DFT results

hybrid DFT (HSE06) predicts that monoclinic AlInBeSiN₄ (space group Pc, no. 7) has an energy of formation of -0.96 eV per atom.
DFT (r2SCAN) predicts that rhombohedral Fe₅VTi₆N₂ (space group R-3m, no. 166) has a net moment of 0.45 μB per atom.
DFT (PBEsol) gives tetragonal Co₂ZrY₂ (space group P4/mbm, no. 127) a density of 6.58 g/cm³, an energy above competing phases of 89 meV/atom and a states at Fermi level of 0.74 per eV per atom.
DFT (r2SCAN) gives fergusonite NbYO₄ a shear modulus of 63 GPa and a Young's modulus of 166 GPa.
DFT (r2SCAN) gives Ag2NbSbO6 (space group C2) a volume of 15.9 Å³ per atom.
DFT (r2SCAN) predicts that the (1 1 2) surface plane of tetragonal Mo₄O₅ (space group I4₁/amd, no. 141) has a surface energy of 1.47 J/m².
r2SCANh predicts that beta-B2O3 (space group Cmc21) has a volume of 7.4 Å³ per atom. In the lab, B2O3 (P3121) shows a volume of 9.05 Å³/atom (diffraction).
SCAN gives orthorhombic SiSCl₂ (space group Pna2₁, no. 33) a volume of 27.1 Å³ per atom.
DFT (r2SCAN) predicts that tetragonal AlPd₂Mn₂ (space group I4/mmm, no. 139) has a bulk modulus of 129 GPa.
DFT (PBEsol) predicts that hexagonal GaMn₃Zr₂ (space group P6₃/mmc, no. 194) has an energy of formation of -0.31 eV per atom.
r2SCAN+rVV10 gives orthorhombic SnHfCuO₅ (space group Cmc2₁, no. 36) a density of 6.97 g/cm³, an energy above competing phases of 158 meV/atom and a cohesive energy of 5.79 eV/atom.
r2SCAN+U predicts that rhombohedral WCr₃O₆ (space group R3, no. 146) has a volume of 10.3 Å³ per atom.